DFT results

According to MS0, ordered Si₀.₂₅Ge₀.₇₅ [Imm2, orthorhombic] has a calculated Eg^dir of 0.609 eV. At the DFT (PBEsol) level, MoCo₄Ga₃ [P4/mmm, tetragonal] shows a V/N of 11.7 Å³/atom. According to DFT (r2SCAN), TiTaW₃ [Fmm2, orthorhombic] has an a of 3.196 Å, a b-axis length of 4.547 Å, a c-axis length of 22.51 Å, a theoretical density of 15.84 g/cm^3 and a mean distance to the closest neighbouring atom of 2.735 Å. At the hybrid DFT (HSE06) level, CuTi₂Sb₃ [P-4m2, tetragonal] (at the lattice parameters of CuTa₂Sb₃) shows a density of electronic states g(E) within roughly 0.2 eV on either side of the Fermi level of 0.446 states/eV per atom, an isotropic shear modulus μ (Hill approximation) of 58.49 GPa, a VRH Young's modulus of 147.8 GPa, a second-order elastic constant C11 of 177.4 GPa, a second-order elastic constant C12 of 85.46 GPa and a second-order elastic constant C13 of 60.04 GPa. According to MACE-MPA-0 (machine-learned potential), MgCdZn4O6 [P3] (+3% biaxial strain in the (0001) plane) has a V/N of 13.4 Å³/atom. At the DFT (r2SCAN) level, Rb₃SbF₆ [R3, rhombohedral] shows a formation energy per atom of -2.82 eV atom⁻¹. At the HISS+SOC level, PdAu6Ga [I4/mmm] shows a calculated bandgap of 0.00 eV. At the hybrid DFT (HSE06) level, Ga₂Al₅P₇ [R3m, rhombohedral] (+2% strain along [11-20], no Poisson relaxation) shows a calculated Eg^dir of 2.775 eV, an E(ε) − E(0) of 3.931 meV per atom and a uniaxial tensile stress (negative in compression) of 3.357 GPa. According to OFR2, Ca2HfSc3Ir4 [C222] has a density of electronic states g(E) within roughly 0.2 eV on either side of the Fermi level of 0.439 states/eV per atom. According to DFT-LDA, LaLi2Au3 [P4/mmm] has a calculated bandgap of 0.00 eV. According to DFT (r2SCAN), Be₂SnPbPAs₃ [P1, triclinic] has a V/N of 22.2 Å³/atom. According to DFT (r2SCAN), ZrTiIr [Imma, orthorhombic] (+1% (001) biaxial strain) has a density of electronic states g(E) within roughly 0.2 eV on either side of the Fermi level of 0.704 states/eV per atom, an E(ε) − E(0) of 2.513 meV per atom and an average in-plane stress (tensile positive) of 2.507 GPa. At the optB86b-vdW level, SrScAg₂Ga₂ [P-3m1, trigonal] (+0.75% axial strain in the [0001] direction) shows a V/N of 21.9 Å³/atom. At the PET-OMat-S (machine-learned potential) level, HfPdFeGa [I-4m2, tetragonal] shows a formation energy per atom of -0.44 eV atom⁻¹. Measurements on unstrained Cu2ZnSnS4 (I-4) find a volume of 20.02 Å³/atom (293 K, diffraction). According to DFT (PBEsol), Cu₂ZnSnS₄ [Pmn2₁, orthorhombic] (+1.2% (010) biaxial strain) has a V/N of 19.7 Å³/atom. At the DFT (r2SCAN) level, ordered Cd₀.₂₅Hg₀.₇₅S₀.₂₅Te₀.₇₅ [Amm2, orthorhombic] (-1% (001) biaxial strain) shows a calculated bandgap of 0.00 eV. At the DFT (r2SCAN) level, Rb₂GeBr₃Cl₂I [Cm, monoclinic] (Cm-ordered, unlike-pair fraction 50%) shows a median energy of optical transitions of 7.771 eV. At the DFT (PBEsol) level, YFeIn₅ [P4/mmm, tetragonal] shows an a of 4.529 Å, a c-axis length of 7.452 Å, a theoretical density of 7.808 g/cm^3 and a mean distance to the closest neighbouring atom of 2.835 Å. According to AM05, Ta₅Sb [Cmmm, orthorhombic] has a density of electronic states g(E) within roughly 0.2 eV on either side of the Fermi level of 0.752 states/eV per atom. According to DFT-LDA, NiAs-type TiSb [P6₃/mmc, hexagonal] has a calculated bandgap of 0.00 eV. According to DFT-LDA, B8 MgTe (+1% axial strain in the [1-100] direction) has an electron effective mass of 0.26 m₀. At the PET-OMat-S (machine-learned potential) level, V₃Cr₃Ge₂ [R32, rhombohedral] shows an isotropic shear modulus μ (Hill approximation) of 106.9 GPa, a VRH Young's modulus of 272.8 GPa, a second-order elastic constant C11 of 344.7 GPa, a second-order elastic constant C12 of 132.1 GPa, a second-order elastic constant C13 of 130.4 GPa and a second-order elastic constant C33 of 348.2 GPa. Experimentally, ZnTe (P63mc) has a band gap of 2.3 eV (nanostructure, micro-photoluminescence of single nanowires at room temperature). At the AM05 level, wurtzite ZnTe [P6₃mc, hexagonal] (-1% axial strain in the [11-20] direction) shows a calculated bandgap of 1.26 eV. According to DFT (PBEsol), SnPb₄S₂Te₃ [I4mm, tetragonal] (-1.6% (001) biaxial strain) has an E(ε) − E(0) of 6.875 meV per atom and an average in-plane stress (tensile positive) of -2.361 GPa.